crystal	space group	case	theory	remark	result	lab value
ordered CaAlGaSn0.5Ge0.5	Cmmm, no. 65	(1,1) superlattice	HSE06	-	computed band gap 0.00 eV	-
TaV2 Laves phase	Fd-3m, no. 227	-	vdW-DF3-opt1	-	energy of formation -0.10 eV per atom	-
Sr2FeCuO4	Amm2	1 + 1 superlattice	HSE06	doubtful: it includes the strain energy of another functional's geometry	energy of formation -1.95 eV per atom	-
BiSbTe2Se2	Cm, no. 8	(1,1) superlattice	PBEsol	doubtful	hole mass (harmonic mean over directions) 0.130 m_e	-
Ga2Se2Te	I41md, no. 109	-	HSE06	-	volume 29.4 Å³ per atom	volume 28.26 Å³/atom (diffraction)
T-YTaO4	I41/a	-	r2SCAN	-	mean electron mass 1.88 electron masses	-
SrNiPdGaSi	P4/nmm, no. 129	(1,1) superlattice	SevenNet-0 (machine-learned potential)	-	energy of formation -0.68 eV per atom	-
CoNiPdInSb	Pmc21, no. 26	(2,2) superlattice	PBEsol	-	density of states within about 0.4 eV of the Fermi level 0.756 states/eV per atom; spin polarisation near the Fermi level -7.08 %	-
intermetallic Ta2Pd	I4/mcm, no. 140	-	PBEsol	doubtful: two programs disagree under PBEsol	extinction coefficient at 589 nm 3.834	-
SrNiRuSiGe	P-4m2	2 + 2 superlattice	r2SCAN	-	energy of formation -0.60 eV per atom	-
ordered CuAl0.5In0.5Br4	C2, no. 5	(2,2) superlattice	HSE06	-	volume 33.6 Å³ per atom	-
zirconium chromium vanadium carbide ZrCrV4C2	C2/m, no. 12	(2,2) superlattice	TM	-	density of states within about 0.4 eV of the Fermi level 0.683 states/eV per atom	-
lithium metathioborate	I-42d, no. 122	-	LDA	-	transverse speed of sound in a polycrystal 3.975 km/s; elastic Debye temperature 546.8 K	-
intermetallic Zr6CdIn	F4132, no. 210	(2,2) superlattice	v2-sregTM	doubtful: the average over energy may be far from the value at the Fermi level itself, and can even change the other way	density of states within about 0.4 eV of the Fermi level 1.008 states/eV per atom	-
PbZnSeTe	-	atomically thin sheet, bilayer, parallel stacking, Se over Zn	HSE06+D3	-	computed smallest direct gap 1.704 eV; binding energy of the two layers 0.191 J/m²	-
RuSiTe4	P21/c, no. 14	(1,1) superlattice	r2SCAN	-	volume 25.1 Å³ per atom	-
ordered MnCoPtAl0.5Ga0.5	Pmn21, no. 31	(2,2) superlattice	PET-OMat-S (machine-learned potential)	-	shear modulus (Hill average) 64.48 GPa; Young's modulus (Hill average) 171.8 GPa; Poisson's ratio (Hill average) 0.332; longitudinal speed of sound in a polycrystal 4.823 km/s; transverse speed of sound in a polycrystal 2.416 km/s; elastic Debye temperature 339.5 K	-
cubic perovskite CaNbO3	-	-	HSE06	-	density of states within about 0.4 eV of the Fermi level 0.207 states/eV per atom	-
MgPb2SnSe2S2	P21/m, no. 11	(2,2) superlattice	HSE06	-	energy of formation -0.72 eV per atom	-
BaLa2O2	I4/mmm	-	BLYP	doubtful: it includes the strain energy of another functional's geometry	energy of formation -2.32 eV per atom	-
Sr4AgAuO4F2	C2/m, no. 12	-	HSE06	-	energy of formation -2.40 eV per atom	-
WIr2Pt2	P4/m	1 + 1 superlattice	r2SCAN	-	volume 14.9 Å³ per atom	-
intermetallic Ti2CdAu	Pmm2, no. 25	(3,3) superlattice	r2SCAN	-	volume 17.7 Å³ per atom	-
FeCo2Ir2ZnGa2	P4mm	1 + 1 superlattice	PBEsol	-	density of states within about 0.4 eV of the Fermi level 0.470 states/eV per atom; spin polarisation near the Fermi level -12.11 %; largest spin moment on one atom 2.814 μB; magnetocrystalline anisotropy (positive for an easy axis) -0.211 meV/atom; magnetocrystalline anisotropy per volume (positive for an easy axis) -2.734 MJ/m³; orbital moment of the most magnetic element 0.064 μB	-
LaAuCuSn2	P4/nmm	-	PBEsol	doubtful	density of states within about 0.4 eV of the Fermi level 0.362 states/eV per atom	-
hafnium zirconium boride HfZrB	P2/m, no. 10	(1,1) superlattice	PBEsol	-	density of states within about 0.4 eV of the Fermi level 0.617 states/eV per atom	-
intermetallic WMoRuRh	P4mm, no. 99	(1,1) superlattice	WC	-	density of states within about 0.4 eV of the Fermi level 0.781 states/eV per atom	-
HfFeIr2Co2AlGa	P-4m2, no. 115	(1,1) superlattice	HSEsol	-	density of states within about 0.4 eV of the Fermi level 0.139 states/eV per atom; spin polarisation near the Fermi level 94.69 %; largest spin moment on one atom 3.400 μB	-
CaMgSbH	P-6m2, no. 187	-	GLLB-SC	-	mean electron mass 0.30 electron masses	-
Ti2Ru3Bi2	R3m	-	PBEsol0	-	computed band gap 1.38 eV	-
NbMoS4	R-3m	2 + 2 superlattice	rev-vdW-DF2	-	volume 18.6 Å³ per atom	-
ordered Mo0.5W0.5Si0.5Ge1.5	Amm2, no. 38	(1,1) superlattice	r2SCAN	-	bulk modulus 193 GPa	-